GeSi3O8 (space group Immm) was studied in GGA-PBEsol, where its maximum distance from Ge to its first-shell neighbors equals 1.883 Å.

Experimentally, unstrained Cu2HgSnSe4 (tetragonal, I-42m) has a band gap of 0.17 eV. Within r²SCAN0, stannite Cu2HgSnSe4 (space group I-42m) (+3% uniaxial strain along [001]) is found to have a calculated direct band gap of 1.114 eV.

Within GGA-PBEsol, Sr2ZrTiO6 (space group P4/mmm) is found to have a volume of 12.9 Å³ per atom.

SrSnTi2O6 (space group P4/mmm) was studied in GGA-PBEsol, where its lowest zone-center optical phonon frequency (negative if imaginary) equals -156.1 1/cm.

MgPd6Au (space group P4/mmm) was studied in r²SCAN, where its density of states within about 0.2 eV of the Fermi energy equals 0.972 states/eV per atom.

In the lab, TiO2 (P42/mnm) at ambient pressure shows a volume of 10.41 Å³/atom (diffraction). rutile TiO2 (space group P42/mnm) (at a pressure of 6 GPa) was studied in GGA-PBEsol, where its volume equals 10.1 Å³ per atom.

Na2TaNbO6 (space group R3) ((0001)-plane biaxial strain: +1%) was studied in r²SCAN (remark: doubtful), where its hole effective mass m_h* harmonically averaged over directions equals 3.982 m₀.

Within GGA-PBE, RuCo3GeSi3 (space group R3) is found to have a density of states within about 0.2 eV of the Fermi energy of 0.565 states/eV per atom, a degree of spin polarisation around E_F of -53.45 % and a maximum spin magnetic moment on a single atom of 0.310 Bohr magnetons.

Li2InSb (space group P4/mmm) was studied in PBE+D3(BJ), where its density of states within about 0.2 eV of the Fermi energy equals 0.279 states/eV per atom and its mean magnitude of the group velocity on the Fermi surface equals 10.49 10⁵ m/s.

YSc2AlN4 (space group C2) was studied in PET-OMat-S (machine-learned potential), where its maximum phonon frequency at Γ (simulation cell) equals 665.5 1/cm and its ΔE relative to the Pmm2 configuration equals -35.84 meV per atom.

In the lab, unstrained HfO2 (P21/c) shows a volume of 11.53 Å³/atom (diffraction). Within vdW-DF2, HfO2 (space group C2/m) ((100)-plane biaxial strain: +1.6%) is found to have a volume of 15.6 Å³ per atom.

Within GGA-PBEsol, Ge2Si5C (space group Pmm2) is found to have a density of states within about 0.2 eV of the Fermi energy of 0.051 states/eV per atom.

layered LiNbO2 ((0001)-plane biaxial strain: +3%) was studied in GGA-PBEsol, where its calculated E_gap equals 1.45 eV.

Within EAM (force field), NiCu5 (space group C2/m) is found to have a volume of 11.8 Å³ per atom.

Zr4CN3 (space group Pm-3m) ((001)-plane biaxial strain: -1.2%) was studied in GGA-PBEsol, where its mass density equals 7.378 g/cm3, its average nearest-neighbour interatomic distance equals 2.263 Å, its shortest center-to-vertex distance in the C coordination polyhedron equals 2.263 Å, its maximum distance from C to its first-shell neighbors equals 2.301 Å and its lattice strain perpendicular to the (001) planes equals 0.446 %.

An ultrathin sheet of Ta2PdSe6 (+1.6% in-plane uniaxial strain perpendicular to the shortest lattice vector, other dimensions fixed) was studied in GGA-PBEsol, where its density of states within about 0.2 eV of the Fermi energy equals 0.161 states/eV per atom, its energy difference ΔE with respect to the unstrained lattice equals 2.093 meV per atom and its uniaxial membrane stress (negative in compression) equals 1.231 N/m.

Ni2AgSn (space group Fm-3m) (under uniaxial strain of -1.5% in the [111] direction) was studied in GGA-PBEsol, where its density of states within about 0.2 eV of the Fermi energy equals 0.547 states/eV per atom, its mean magnitude of the group velocity on the Fermi surface equals 6.325 10⁵ m/s, its energy difference ΔE with respect to the unstrained lattice equals 2.292 meV per atom and its stress along the uniaxial loading direction (positive for tension) equals -3.494 GPa.

Nb2ZrTiO8 (space group Pmm2) was studied in GGA-PBE, where its maximum spin magnetic moment on a single atom equals 0.508 Bohr magnetons.

Sn8SSe3Te4 (space group C2/m) (cell parameters taken from Pb8SSe3Te4) was studied in GGA-PBEsol, where its average nearest-neighbour interatomic distance equals 3.068 Å and its Sn-site bond length averaged over the 6 nearest neighbours equals 3.125 Å.

When unstrained BN (w-BN, P63mc) is measured, a = 2.55, c = 4.213 Å (298 K, X-ray structural analysis). When unstrained BN (wurtzite, P63mc) is measured, the density is 3.48 g/cm³ (300 K). wurtzite BN (under uniaxial strain of +0.5% in the [0001] direction) was studied in GGA-PBEsol, where its a-axis length equals 2.542 Å, its lattice constant c equals 4.226 Å, its mass density equals 3.486 g/cm3, its average nearest-neighbour interatomic distance equals 1.560 Å, its shortest center-to-vertex distance in the N coordination polyhedron equals 1.560 Å and its maximum distance from N to its first-shell neighbors equals 1.582 Å.

LiBiZr2S6 (space group Pmm2) was studied in LDA, where its volume equals 24.9 Å³ per atom.

Within r²SCAN, Ta4WTiC6 (space group C2/m) ((100)-plane biaxial strain: +1.2%) is found to have a volume of 11.0 Å³ per atom.

Experimentally, AuSb2 (Pa-3) has a volume of 24.60 Å³/atom (diffraction). Within GGA-PBEsol, AuSb2 (space group Pa-3) is found to have a volume of 24.7 Å³ per atom.

LaTi2AlO6 (space group Pmn21) was studied in r²SCAN, where its maximum spin magnetic moment on a single atom equals 0.815 Bohr magnetons.